First-principles data

monoclinic HfZrCoSi2 (C2/m) was studied in PET-OMat-S (machine-learned potential), where its volume per atom equals 15.8 A^3/atom.
Within r2SCAN, tetragonal WRu8 (I4/mmm) is found to have a volume per atom of 13.8 A^3/atom.
Within r2SCAN+rVV10, monoclinic TaNbVWTe8 (Cm) is found to have a volume per atom of 26.8 A^3/atom.
Within EAM (force field), tetragonal CoAg (P4/nmm) is found to have a volume per atom of 14.2 A^3/atom.
Within LDA, orthorhombic KGaOS (Pmm2) is found to have a volume per atom of 19.7 A^3/atom.
Within r2SCAN, trigonal NiRhF6 (P-31c) is found to have a volume per atom of 11.4 A^3/atom.
PtCu6In (P-6m2) was studied in r2SCAN, where its volume per atom equals 13.1 A^3/atom.
cubic Pt7Ni (Fm-3m) (ferromagnetic (111) planes stacked antiferromagnetically) was studied in PBEsol, where its volume per atom equals 14.6 A^3/atom.
Within MACE-MPA-0 (machine-learned potential), tetragonal Ti2Co4IrPt (P4/mmm) is found to have a volume per atom of 12.9 A^3/atom.
CdSn2ZnO4 (Imm2) was studied in rev-vdW-DF2, where its volume per atom equals 17.1 A^3/atom.
RbPrSe2 (R-3m) was studied in MACE-MPA-0 (machine-learned potential), where its volume per atom equals 34.0 A^3/atom. In experiments on it, the volume is 32.34 Å³/atom (153 K, diffraction).
monoclinic Sc4As2Se3 (C2/m) (+3% uniaxial strain parallel to [010]) was studied in HSE06, where its volume per atom equals 23.5 A^3/atom.
Within r2SCAN, tetragonal In4BiS3 (I4/mmm) (under 1.5 GPa) is found to have a volume per atom of 24.0 A^3/atom.
tetragonal V2Au3Zn (P4/mmm) was studied in r2SCAN (remark: not the ground state; doubtful), where its volume per atom equals 15.4 A^3/atom.
Within r2SCAN, monoclinic Mn3TeO8 (P2) is found to have a volume per atom of 10.2 A^3/atom.
Within PBEsol, trigonal PdNi6Au2In3 (P3m1) is found to have a volume per atom of 14.3 A^3/atom.
Within PBEsol, monoclinic Mg2Cd3ZnO6 (P2/m) (-0.5% uniaxial strain parallel to [010]) is found to have a volume per atom of 11.8 A^3/atom.
cubic TaFe3 (Fm-3m) was studied in HSE06 (remark: doubtful), where its volume per atom equals 13.8 A^3/atom.
Within PET-OMat-S+D3(BJ) (machine-learned potential), HfSnPtSe6 (R3) (at 4 GPa) is found to have a volume per atom of 21.8 A^3/atom.
monoclinic AlGaO3 (C2/c) ((001) plane strained biaxially by +0.8%) was studied in PET-OMAD-S (machine-learned potential), where its volume per atom equals 10.0 A^3/atom.
tetragonal Mn2Pt3Ni5 (P4/mmm) was studied in MACE-MPA-0 (machine-learned potential), where its volume per atom equals 13.0 A^3/atom.
monoclinic Sr2MnWO6 (P21/c) was studied in CHGNet 0.3.0 (machine-learned potential) (remark: not the ground state), where its volume per atom equals 13.5 A^3/atom. Experimentally, it has a volume of 12.92 Å³/atom (diffraction).
Within SevenNet-0 (machine-learned potential), trigonal Sr3MnBi2O9 (P-3m1) is found to have a volume per atom of 14.6 A^3/atom.
tetragonal TiCo2Al5 (I4/mmm) was studied in r2SCAN+rVV10, where its volume per atom equals 13.5 A^3/atom.
tetragonal MgZn2O3 (I-4m2) ((110) plane strained biaxially by -1%) was studied in LDA, where its volume per atom equals 11.5 A^3/atom.
hexagonal TiMoS4 (P-6m2) ((0001) plane strained biaxially by +2%) was studied in r2SCAN+D3(BJ), where its volume per atom equals 19.0 A^3/atom.
Within r2SCAN, orthorhombic CaCu4SbAs (Cmmm) (under 6 GPa) is found to have a volume per atom of 15.9 A^3/atom.
Within SCAN0, tetragonal Al2GeS (I-42d) (under 4 GPa) is found to have a volume per atom of 20.5 A^3/atom.
orthorhombic Ta3O8 (Pmma) (+0.75% uniaxial strain parallel to [010]) was studied in HSE06, where its volume per atom equals 13.5 A^3/atom. In experiments on unstrained Ta3O8 (Pmma), the volume is 13.02 Å³/atom (diffraction).
Within SevenNet-0 (machine-learned potential), NbWRu2Co2 (Imm2) is found to have a volume per atom of 13.8 A^3/atom.
rhombohedral CuGa4MnSe8 (R3m) ((0001) plane strained biaxially by +3%) was studied in r2SCAN, where its volume per atom equals 22.5 A^3/atom.
Within PET-OMat-S (machine-learned potential), orthorhombic Co4CP (Fddd) is found to have a volume per atom of 10.3 A^3/atom.